Measurements on LiH (Fm-3m) find a volume of 8.45 Å³/atom (diffraction). DFT-PBE gives LiH [Fm-3m] an atomic volume of 8.0 Å^3/atom.
Experiment gives ZrAg (P4/nmm) a volume of 19.85 Å³/atom (diffraction). DFT-r2SCAN gives B11 ZrAg [P4/nmm] an atomic volume of 20.0 Å^3/atom.
PET-OMAD-S (machine-learned potential) gives zinc-blende AlP [F-43m] (at 4.5 GPa) an atomic volume of 19.5 Å^3/atom.
Measurements on BaAlGeH (P3m1) at ambient pressure find a volume of 21.32 Å³/atom (300 K, diffraction). PET-MAD-S 1.6 (machine-learned potential) gives BaAlGeH [P3m1] (under 2 GPa) an atomic volume of 20.7 Å^3/atom.
Experiment gives B (R-3m) at ambient pressure a volume of 7.32 Å³/atom (diffraction). DFT-PBEsol predicts that alpha-rhombohedral B (under 10 GPa) has an atomic volume of 6.8 Å^3/atom.
Measurements on CsCdBr3 (Pm-3m) find a volume of 30.28 Å³/atom (diffraction). SCAN gives cubic perovskite CsCdBr3 [Pm-3m] an atomic volume of 33.8 Å^3/atom.
optB88-vdW predicts that AlBAs2 [P-4m2] has an atomic volume of 18.7 Å^3/atom.
Experimentally, Sn (Fd-3m) at ambient pressure has a volume of 34.19 Å³/atom (diffraction). GFN1-xTB (tight binding) predicts that α-Sn [Fd-3m] (under 6 GPa) has an atomic volume of 31.6 Å^3/atom.
In the lab, unstrained AlAs (F-43m) shows a volume of 22.67 Å³/atom (diffraction). DFT-PBEsol predicts that zinc-blende AlAs [F-43m] ((001) biaxial strain, ε = -2.25%) has an atomic volume of 22.3 Å^3/atom.
PET-OMAD-S (machine-learned potential) gives TiWN2 [P-6m2] an atomic volume of 9.7 Å^3/atom.
PET-OMat-S (machine-learned potential) gives LiBPbO4 [I-4] an atomic volume of 12.2 Å^3/atom.
In experiments on NaYS2 (R-3m), the volume is 22.49 Å³/atom (302 K, diffraction). DFT (LDA) gives NaYS2 [R-3m] an atomic volume of 21.2 Å^3/atom.
DFT-PBEsol predicts that AuCu2 [Fd-3m] has an atomic volume of 13.2 Å^3/atom.
Experiment gives unstrained Re (P63/mmc) a volume of 14.71 Å³/atom (diffraction). PET-MAD-S 1.6 (machine-learned potential) predicts that hcp Re [P63/mmc] ((0001) biaxial strain, ε = +1.2%) has an atomic volume of 14.9 Å^3/atom.
In the lab, MgSiO3 (R-3) at ambient pressure shows a volume of 8.75 Å³/atom (diffraction). rigid-ion Morse (force field) gives akimotoite (MgSiO3) (under 6 GPa) an atomic volume of 9.0 Å^3/atom.
In experiments on CaH2 (Pnma), the volume is 12.25 Å³/atom (150 K, diffraction). PBE+D3 gives CaH2 [Fm-3m] an atomic volume of 12.6 Å^3/atom.
In the lab, unstrained HfN (Fm-3m) shows a volume of 11.53 Å³/atom (diffraction). PET-MAD-S 1.6 (machine-learned potential) predicts that rock-salt HfN [Fm-3m] (+1.2% biaxial strain in the (110) plane) has an atomic volume of 11.8 Å^3/atom.
DFT-PBEsol predicts that zinc-blende GaSb (uniaxial [001] strain of +2%) has an atomic volume of 28.7 Å^3/atom.
PET-OMAD-S (machine-learned potential) predicts that Ba2Si [Pnma] has an atomic volume of 36.2 Å^3/atom.
When InTe (Fm-3m) is measured, the volume is 29.22 Å³/atom (diffraction). DFT-r2SCAN predicts that rock-salt InTe has an atomic volume of 30.3 Å^3/atom.
Experimentally, unstrained SiO2 (P42/mnm) has a volume of 7.77 Å³/atom (diffraction). PET-OMAD-S (machine-learned potential) predicts that stishovite (SiO2) [P42/mnm] (+1% uniaxial strain along [100]) has an atomic volume of 7.9 Å^3/atom.
As measured, HfH2 (I4/mmm) has a volume of 8.77 Å³/atom (diffraction). DFT-PBEsol gives ε-HfH2 an atomic volume of 8.5 Å^3/atom.
MACE-MPA-0 (machine-learned potential) gives HfZrGeSi [P4/mmm] an atomic volume of 19.7 Å^3/atom.
When unstrained Mg2Si (Fm-3m) is measured, the volume is 21.34 Å³/atom (diffraction). WC gives Mg2Si [Fm-3m] (-1.5% uniaxial strain along [001]) an atomic volume of 21.3 Å^3/atom.